gallium antimonide (GaSb) (Fm-3m)
functional: rev-vdW-DF2
atomic volume: 24.0 Å^3/atom

Ga₂AlPAs₂ (Imm2)
functional: RPBE
atomic volume: 23.5 Å^3/atom

W3S5Se (Cm)
functional: LDA
theoretical minimum vertical band gap: 1.189 eV

Al2B3N4P (Imm2), +1.12% shear strain between [001] and [100]
functional: PBE
remark: without LO-TO splitting
maximum zone-center phonon frequency (no LO-TO splitting): 995 cm⁻¹

Ag₂Bi (R-3m)
functional: RPBE
ab-plane ρ × λ: 10.99 10⁻¹⁶ Ω m²
bulk resistivity × MFP, c direction: 14.07 10⁻¹⁶ Ω m²

TiReS₃Te (P3m1)
functional: PBE+D3(BJ)
ρ: 6.447 g/cc
mean nearest-neighbor separation: 2.456 Å
length of lattice vector a: 3.342 Å
c: 12.19 Å
average Ti-site bond length (6 nearest neighbors): 2.577 Å

ordered Si₀.₅Sn₀.₅ (Imm2), +2.4% (001) biaxial strain
functional: MACE-MPA-0 (machine-learned potential)
atomic volume: 27.8 Å^3/atom

BaS2 (I4/mmm)
functional: PBE+D3
electron band mass: 0.50 m_e

sodium arsenide (Na₃As) (Fm-3m), -1.5% uniaxial deformation along [110]
functional: SevenNet-0+D3(BJ) (machine-learned potential)
remark: without LO-TO splitting
maximum zone-center phonon frequency (no LO-TO splitting): 190 cm⁻¹

α′-Ag₃In, +1.6% (111) biaxial strain
functional: PET-OMAD-S (machine-learned potential)
lowest optical phonon frequency at Γ (imaginary shown as negative): 87.38 cm⁻¹

zirconium nitride (ZrN) (P6₃/mmc), under biaxial strain of +3% in the (0001) plane, other dimensions fixed
functional: PBEsol
remark: doubtful
mean Fermi speed: 4.498 10⁵ m/s

ordered InSe₀.₅S₀.₅, sheet, biaxially strained in plane by -1.2%
functional: PBEsol
mean nearest-neighbor separation: 2.565 Å
thickness d from the bottommost to the topmost atom: 5.296 Å
d_min(In–first shell): 2.520 Å
d_max from In to its first coordination shell: 2.765 Å

double perovskite strontium copper tellurate
functional: r²SCAN
maximum local spin moment: 0.681 μB
expt.: ordered moment 0.69 μB (for Cu, at 1.5 K, by neutron diffraction)

MgSiSb₂ (Pna2₁)
functional: PBEsol
remark: without LO-TO splitting
maximum zone-center phonon frequency (no LO-TO splitting): 346 cm⁻¹

Pd₆Si₂Ge (P-6)
functional: PET-OMat-S (machine-learned potential)
formation energy: -0.65 eV per atom

Zr₄NbN₅ (Immm)
functional: PBE
density of states within about 0.2 eV of the Fermi energy: 0.373 states/eV per atom

ordered Si₁.₅Ge₁.₅N₄ (Cc), sheared by +1.8% between the [001] and [010] axes
functional: PBEsol
theoretical electronic band gap: 3.42 eV

AuAg3 (Cmmm), +3.6% shear strain between [010] and [100]
functional: MACE-MPA-0 (machine-learned potential)
E_strained − E_unstrained: 2.945 meV per atom
shearing stress (τ): 1.461 GPa

Cs₂Au₂Br₃Cl₃ (Fmm2), -1.2% (100) biaxial strain
functional: PBE
average in-plane normal stress (+ tensile, − compressive): -0.256 GPa

elpasolite Cs2LiLaCl6 (Fm-3m), at 4 GPa
functional: PBE
lowest optical phonon frequency at Γ (imaginary shown as negative): 20.43 cm⁻¹
relative permittivity εr (electronic contribution, averaged over directions): 3.134

HfZr₃CN₃ (R3m)
functional: PET-MAD-S 1.6 (machine-learned potential)
compression modulus: 205 GPa

MnFeCoNi (P2/m)
functional: MACE-MPA-0 (machine-learned potential)
lowest optical phonon frequency at Γ (imaginary shown as negative): 112.1 cm⁻¹

CsLaNb2O7 (P4/mmm)
functional: r²SCAN
formation energy: -3.16 eV per atom

HfWO₅ (Pmn2₁), +1% (100) biaxial strain
functional: r²SCAN
length of lattice vector a: 3.812 Å
length of lattice vector b: 3.965 Å
c: 13.34 Å
ρ: 7.287 g/cc
mean nearest-neighbor separation: 1.893 Å
d_min(Hf–first shell): 1.984 Å

NiAs-type titanium monosulfide
functional: vdW-DF-C09
remark: without LO-TO splitting
maximum zone-center phonon frequency (no LO-TO splitting): 359 cm⁻¹

Na₃MnCPO₇ (P2₁/m), -2% uniaxial deformation along [001]
functional: PBE+U
net magnetic moment μ: 0.38 Bohr magnetons per atom

ordered Sn₀.₀₆₂₅Si₀.₄₃₇₅Ge₀.₅ (P-4m2), under 2 GPa pressure
functional: GFN1-xTB (tight binding)
atomic volume: 23.1 Å^3/atom

La₂RuAlO₆ (P4/mmm)
functional: PBEsol
density of states within about 0.2 eV of the Fermi energy: 0.353 states/eV per atom

B2 AuCd (Pm-3m), +1% (110) biaxial strain
functional: r2SCAN+rVV10
density of states within about 0.2 eV of the Fermi energy: 0.238 states/eV per atom
mean Fermi speed: 15.71 10⁵ m/s

Bi₂VSbO₈ (I-4)
functional: PET-OMAD-S (machine-learned potential)
elastic stiffness constant C11: 176.0 GPa
elastic stiffness constant C12: 138.6 GPa
elastic stiffness constant C13: 84.17 GPa
elastic stiffness constant C33: 163.0 GPa
elastic stiffness constant C44: 28.62 GPa

VCoSi (F-43m)
functional: PBEsol
atomic volume: 12.9 Å^3/atom
expt.: VCoSi (Pnma): volume 12.23 Å³/atom (293 K, diffraction)

LiBaP (P-62m)
functional: GW (G0W0@PBE)
theoretical minimum vertical band gap: 1.420 eV